Calculated properties

Crystal & Space group & Case & Theory & Result & experimental value \\
\hline
Al6AsP5 & Cm, no. 8 & - & r²SCAN & unit cell dimension a 6.742 Å; b 11.68 Å; c-axis lattice parameter 6.742 Å; theoretical density 2.599 g/cc; ⟨dNN⟩ 2.374 Å; cell angle beta (conventional cell) 109.5 ° & - \\
RhCo2Ni8 & C2/m, no. 12 & (010) in-plane biaxial strain of -2.4% & PBEsol & unit cell dimension a 12.35 Å; b 3.586 Å; c-axis lattice parameter 5.400 Å; theoretical density 9.928 g/cc; ⟨dNN⟩ 2.382 Å; shortest Ni nearest-neighbour distance 2.362 Å & - \\
Fe5Co5PtNi & Imm2 & -0.5% biaxial strain in the (001) plane & PBEsol & unit cell dimension a 3.890 Å; b 3.893 Å; c-axis lattice parameter 17.90 Å; theoretical density 10.14 g/cc; ⟨dNN⟩ 2.414 Å; shortest Pt nearest-neighbour distance 2.549 Å & - \\
CuInTe2 & I-42d & +2% biaxial strain in the (001) plane & HSE06 & unit cell dimension a 6.372 Å; c-axis lattice parameter 12.22 Å; theoretical density 5.804 g/cc; ⟨dNN⟩ 2.676 Å; shortest Cu nearest-neighbour distance 2.628 Å; maximum first-shell bond length around copper 2.628 Å & unstrained CuInTe2 (I-42d): a = 6.179, c = 12.36 Å; unstrained CuInTe2 (chalcopyrite, I-42d): density 6.1 g/cm³ \\